AcTh$_{2}$Ru$_{3}$ in Pmmn by r²SCAN → crystal density 11.82 g/cm^3, energy above the lowest-energy combination of other phases 63 meV per atom, atomization energy per atom 6.07 eV atom⁻¹, electronic DOS g(E$_{F}$) 0.63 per eV per atom
MgZn$_{2}$Be$_{2}$Te$_{5}$ in I$\bar{4}$m2, (100)-oriented surface by r²SCAN → surface energy 0.34 J/m²
LiGdCu$_{8}$Mg$_{2}$Si$_{4}$Te$_{4}$Se$_{12}$ in Pm by r²SCAN (remark: the magnetic order is undecided) → max. atomic moment 6.99 μ_B, volume magnetization μ$_{0M}$ 0.11 T
B2 CoAl in Pm$\bar{3}$m, double counting: fixed, kelvin: 600, wavelength: 633 by r2SCAN+DMFT at 600 K with a fixed double counting, paramagnetic, from the conductivity under 0.5 eV → DMFT plasma energy from the partial conductivity sum rule with a cutoff of 0.5 eV 4.04 eV
CaSnSiO5 in C2/c by HSE → theoretical minimum direct energy gap 5.43 eV
V$_{15}$OsB$_{16}$ in P$\bar{4}$m2 by r²SCAN → crystal density 6.50 g/cm^3, energy above the lowest-energy combination of other phases 17 meV per atom, atomization energy per atom 6.40 eV atom⁻¹, electronic DOS g(E$_{F}$) 0.44 per eV per atom
TlYTe$_{2}$ in R$\bar{3}$m by r2SCAN+rVV10 → formation energy from the elements -1.25 eV atom⁻¹
Ce$_{2}$ZrO$_{6}$ in Ccce, (111)-oriented surface by r²SCAN → surface energy 1.07 J/m²
CuIn4Nb5O20 in P-1 by r²SCAN → shear modulus G 69 GPa, E 183 GPa
Heusler Co2ZrSn in Fm-3m by r²SCAN → max. atomic moment 1.25 μ_B, volume magnetization μ$_{0M}$ 0.38 T, abs(P(E$_{F}$)) 100 %, energy of the lowest non-ferromagnetic order relative to the ferromagnetic state 119 meV per magnetic atom [experiment: saturation moment per atom = 0.378 μB (L2_1)]
Ca$_{2}$NiTeO$_{6}$ in P2$_{1}$/c, (100)-oriented surface by r²SCAN → surface energy 1.34 J/m²
TlCaPb$_{2}$SnV$_{3}$O$_{12}$ in P$\bar{1}$, (001)-oriented surface by r²SCAN → surface energy 0.26 J/m²
TaAsO$_{4}$ in Pna2$_{1}$, $\mathrm{Zn_{As}}$ by the study of a defect (r2SCAN, against HSE06's band edges) → formation energy of the defect with the Fermi level at mid-gap, under growth conditions that favour it 0.70 eV
CsHf4N5 in P21/m by r2SCAN+rVV10 → formation energy from the elements -1.75 eV atom⁻¹
Sr$_{2}$GaTaO$_{6}$ in I4/m by r²SCAN → volume 12.3 Å^3/atom [experiment: volume = 12.27 Å³/atom (298 K, diffraction)]
NiPt2 in R-3m by r²SCAN → max. atomic moment 1.17 μ_B, volume magnetization μ$_{0M}$ 0.00 T, abs(P(E$_{F}$)) 0.00 %, energy of the lowest non-ferromagnetic order relative to the ferromagnetic state -17 meV per magnetic atom
HgSbP in P3m1 by HSE → theoretical bandgap 0.00 eV
CsAlGeO4 in Pna21 by r²SCAN → magnetic moment 0.00 μB/atom
Lu$_{2}$Bi$_{2}$Hf$_{3}$O$_{12}$ in P$\bar{1}$, (111)-oriented surface by r²SCAN → surface energy 0.77 J/m²
Ge$_{3}$Ta$_{4}$O$_{16}$ in I$\bar{4}$3m by HSE → formation energy from the elements -2.41 eV atom⁻¹
SnTe in Pnma, (100)-oriented surface by r²SCAN → surface energy 0.17 J/m²
HfZrCN in P4/mmm, (110)-oriented surface, sites: 2 by RPA, on RPBE's structures → CO adsorption energy (RPA) -0.41 eV
SrHfSiO5 in C2/c by r2SCAN+rVV10 → incompressibility 126 GPa
Mg$_{2}$Zr$_{6}$N$_{9}$ in C2/m by r²SCAN → magnetic moment 0.00 μB/atom
ZnIn$_{2}$S$_{4}$ in P4$_{1}$22 by r2SCAN+rVV10 → volume 21.5 Å^3/atom [experiment: ZnIn2S4 (R3m): volume = 22.90 Å³/atom (diffraction)]
Mg$_{2}$BePCl$_{3}$ in P$\bar{3}$m1 by SCAN → volume 19.7 Å^3/atom
Hf$_{2}$Ag$_{2}$N in P$\bar{3}$m1 by r²SCAN → formation energy from the elements -0.70 eV atom⁻¹
TiTa6WP8 in Cmm2, (001) surface by RPBE (remark: on the TiW side of (001), next to Ti and W) → RPBE activation energy for N$_{2}$* dissociation 1.21 eV, RPBE transition-state energy for N$_{2}$ dissociation -0.34 eV, final-state energy E$_{FS}$ for N$_{2}$ dissociation (adjacent fragments, RPBE) -1.99 eV
NiAg$_{4}$O in I4/mmm by r²SCAN → formation energy from the elements -0.22 eV atom⁻¹
ScGaAl$_{2}$O$_{6}$ in Pna2$_{1}$ by r²SCAN → magnetic moment 0.00 μB/atom
BaSrScGaSnO$_{3}$ in P4/nmm by GGA-PBEsol → volume 18.4 Å^3/atom
Co4Mn3CrS8 in P-4 by r²SCAN → volume 19.2 Å^3/atom